First-principles data

Compound & Space group & Functional & Volume [Å³ per atom] & expt. \\
\hline
BaHgSbF & P4/nmm, #129 & r2SCAN+rVV10 & 25 & - \\
Rb2(NO2)Cl & Pmn21, #31 & HSE06+D3 & 25 & - \\
CaGaBr3 & R-3, #148 & vdW-DF3-opt2 & 33 & - \\
RbSbSe2 & P-1, #2 & r2SCAN+rVV10 & 35 & - \\
NbVAs & Pnma & r2SCAN & 15 & - \\
TlSnBrF2 & Amm2 & rev-vdW-DF2 & 27 & - \\
GaF3 & Fd-3m, #227 & r2SCAN & 16 & GaF3 (R-3c): volume 11.77 Å³/atom (293 K, diffraction) \\
Cs2AuN3 & P4/mbm, #127 & r2SCAN+rVV10 & 26 & - \\
Ca2RuH4 & I4/mmm, #139 & r2SCAN & 13 & - \\
RbClF6 & R-3, #148 & r2SCAN+rVV10 & 15 & - \\
Hf6Be16B7 & Fm-3m, #225 & r2SCAN & 10 & - \\
LaIrSi & P213, #198 & r2SCAN & 22 & volume 21.47 Å³/atom (diffraction) \\
LiSnSb & F-43m, #216 & PBEsol & 23 & - \\
CaSiN2 & I-42d, #122 & r2SCAN+rVV10 & 12 & CaSiN2 (Pbca): volume 12.11 Å³/atom (150 K, diffraction) \\
NaCl-type MgSe & - & r2SCAN & 20 & - \\
ZnGaSnP3 & Cc & HSE06 & 22 & - \\
NaBa4TlN2 & R-3m, #166 & r2SCAN+rVV10 & 33 & - \\
AgAl2 & I4/mcm, #140 & r2SCAN & 17 & - \\
KCuTiS3 & Pnma, #62 & r2SCAN & 21 & - \\
PdIBr & Pmn21, #31 & HSE06+D3 & 30 & - \\
LiIn2P2 & R-3m, #166 & r2SCAN+rVV10 & 23 & - \\
Al3BS6 & C2 & r2SCAN & 19 & - \\
Pd2Cd2In & P4/mbm, #127 & r2SCAN & 19 & - \\
LaCuAl4Ge2 & P4/mmm, #123 & PBEsol & 18 & - \\
Rh2UO6 & P-31m, #162 & r2SCAN+rVV10 & 12 & - \\
LiLaSb2 & P4/nmm, #129 & r2SCAN & 27 & - \\
Mg6PtCd2 & P-62m, #189 & r2SCAN & 20 & - \\
LuThB4 & P6/mmm, #191 & PBEsol & 12 & - \\
KBrF2 & R-3m, #166 & HSE06 & 25 & - \\
Os2B3 & P63/mmc, #194 & r2SCAN+rVV10 & 10 & - \\
Na2CN2 & C2/m, #12 & r2SCAN & 13 & - \\
In3NbS2 & P-3m1, #164 & optB86b-vdW & 23 & - \\